Calculated properties

Q: What does PBEsol give for NiAs-type PtSb?
A: The mass per unit volume is 12.78 g/cm^3, the average distance from each atom to its closest neighbor is 2.750 Å, the lattice parameter along the a axis is 4.172 Å, the length of lattice vector c is 5.462 Å and the mean distance d_avg of the 8 nearest atoms from the Pt site is 2.759 Å.
Measurements on it find a = 4.13, c = 5.472 Å (NiAs type).

Task: estimate the RPBE result for HfSc3 (P-6m2).
Answer: formation energy 0.01 eV atom⁻¹

Q: What does PBE+D3(BJ) give for NbWSe3Te (P3m1) (-3% biaxial strain in the (0001) plane)?
A: The εzz (z normal to the (0001) plane) is 1.810 %.

Task: estimate the PET-OMAD-S (machine-learned potential) result for HfTiZr2O8 (Immm) (on the lattice of HfTiGe2O8) (remark: without LO-TO splitting).
Answer: highest-frequency Γ mode without LO–TO splitting 953 cm^-1

Task: estimate the r2SCAN+rVV10 result for ordered W0.25Mo0.75S2 (Pmm2) (+2% biaxial strain in the (010) plane).
Answer: lattice parameter along the a axis 3.238 Å, cell length b 12.32 Å, length of lattice vector c 5.609 Å, mass per unit volume 5.402 g/cm^3, average distance from each atom to its closest neighbor 2.418 Å and shortest Mo–X distance (X in the first shell) 2.420 Å

Task: estimate the PET-OMAD-S (machine-learned potential) result for wurtzite GaAs (P6_3mc).
Answer: volume per atom 22.7 A^3/atom
When GaAs (F-43m) is measured, the volume is 22.59 Å³/atom (diffraction).

Q: What does PBEsol give for IrPd2NiSi4 (Pm)?
A: The volume per atom is 13.8 A^3/atom.

Task: estimate the PBE result for Mn2Fe3Pt4Ni3 (Amm2).
Answer: formation energy -0.13 eV atom⁻¹